First-principles data

We ran AM05 on alpha-H₂Mg (+1% strain applied along the [110] axis) and found that its atomic volume is 10.3 A^3/atom. As measured, unstrained H2Mg (P42/mnm) has a volume of 10.27 Å³/atom (diffraction). When Si₃Sn (P3m1) is calculated with PBEsol, the atomic volume is 23.2 A^3/atom. We ran PBEsol on AlCu (P4/nmm) and found that its atomic volume is 13.3 A^3/atom. Experimentally, AlCu (C2/m) has a volume of 14.03 Å³/atom (diffraction). When TiWMoAl (F-43m) is calculated with EAM (force field), the atomic volume is 17.0 A^3/atom. When BaO (P6₃/mmc) is calculated with PBE, the atomic volume is 25.6 A^3/atom. When CsI₄Na₃ (Pm3̄m) is calculated with LDA, the atomic volume is 38.7 A^3/atom. When Mg₂Si (Fm3̄m) (-1.5% strain applied along the [110] axis) is calculated with PBE, the atomic volume is 21.2 A^3/atom. In the lab, unstrained Mg2Si (Fm-3m) shows a volume of 21.22 Å³/atom (diffraction). When GeNa₂Zn (F4̄3m) is calculated with PET-OMat-S (machine-learned potential), the atomic volume is 19.9 A^3/atom. Measurements on GeNa2Zn (Cmcm) find a volume of 23.45 Å³/atom (167 K, diffraction). When CsCl-type RuTi is calculated with PBEsol+SOC, the atomic volume is 14.1 A^3/atom. Experimentally, it has a volume of 14.42 Å³/atom (diffraction). When LiCoSe2 (R-3m) is calculated with PBEsol, the atomic volume is 16.4 A^3/atom. We ran GFN1-xTB (tight binding) on NbW₇ (Im3̄m) and found that its atomic volume is 16.7 A^3/atom. When La₂S₃ (P3̄m1) is calculated with LDA, the atomic volume is 24.9 A^3/atom. Experimentally, La2S3 (Pnma) has a volume of 25.78 Å³/atom (diffraction). We ran LDA on Heusler InMgNi₂ and found that its atomic volume is 13.6 A^3/atom. When LaRhSi₃ (I4mm) is calculated with PBE, the atomic volume is 18.3 A^3/atom. When AlH₃ (R3̄c) (5 GPa) is calculated with PBEsol, the atomic volume is 7.2 A^3/atom. As measured, AlH3 (Pnnm) at ambient pressure has a volume of 9.52 Å³/atom (293 K, diffraction). We ran LDA on body-centered cubic V and found that its atomic volume is 12.5 A^3/atom. In the lab, V (Im-3m) shows a volume of 13.86 Å³/atom (diffraction). When CuIr (P6̄m2) is calculated with PBEsol, the atomic volume is 13.0 A^3/atom. We ran PBEsol on CoGa₃ (P4/mmm) and found that its atomic volume is 14.4 A^3/atom. As measured, CoGa3 (P42/mnm) has a volume of 15.64 Å³/atom (diffraction). We ran LDA on wurtzite CdTe and found that its atomic volume is 33.6 A^3/atom. As measured, CdTe (F-43m) has a volume of 34.01 Å³/atom (diffraction). We ran Stillinger-Weber (force field) on cubic SZn (-1.6% strain applied along the [111] axis) and found that its atomic volume is 19.7 A^3/atom. In experiments on unstrained SZn (F-43m), the volume is 20.51 Å³/atom (diffraction). We ran PBEsol on C54-Si₂Ti (12 GPa) and found that its atomic volume is 12.9 A^3/atom. Experimentally, Si2Ti (Fddd) at ambient pressure has a volume of 14.14 Å³/atom (diffraction). When AlGa₂InP₄ (I4̄2m) is calculated with PET-OMAD-S (machine-learned potential), the atomic volume is 21.4 A^3/atom. When SiSn (P6̄m2) is calculated with PBE, the atomic volume is 27.8 A^3/atom. We ran PET-OMAD-S (machine-learned potential) on C₃Hf₂Ti (Immm) and found that its atomic volume is 11.5 A^3/atom. We ran PET-OMAD-S (machine-learned potential) on Al₄AsP₃ (P4̄3m) and found that its atomic volume is 21.0 A^3/atom. When antifluorite Li2S (Fm-3m) (at 15 GPa) is calculated with PBE, the atomic volume is 12.3 A^3/atom. In the lab, Li2S (Fm-3m) at ambient pressure shows a volume of 15.62 Å³/atom (diffraction). When rutile-type O₂Ru (+2.25% strain applied along the [110] axis) is calculated with GFN1-xTB (tight binding), the atomic volume is 10.7 A^3/atom. Experiment gives unstrained O2Ru (P42/mnm) a volume of 10.45 Å³/atom (diffraction). We ran PBEsol on AsIn₃P₂ (I4̄m2) and found that its atomic volume is 26.3 A^3/atom. When Al2BP3 (P3m1) is calculated with BLYP, the atomic volume is 18.9 A^3/atom. We ran PET-MAD-S 1.6 (machine-learned potential) on alpha-Mg₃Sb₂ (2 GPa) and found that its atomic volume is 25.0 A^3/atom. Measurements on Mg3Sb2 (P-3m1) at ambient pressure find a volume of 26.18 Å³/atom (diffraction). When rock-salt BaS (Fm3̄m) is calculated with PBE, the atomic volume is 33.2 A^3/atom. In the lab, it shows a volume of 32.58 Å³/atom (diffraction). We ran PBE on rutile O₂Sn (P4₂/mnm) and found that its atomic volume is 12.6 A^3/atom. As measured, O2Sn (P42/mnm) has a volume of 11.91 Å³/atom (diffraction).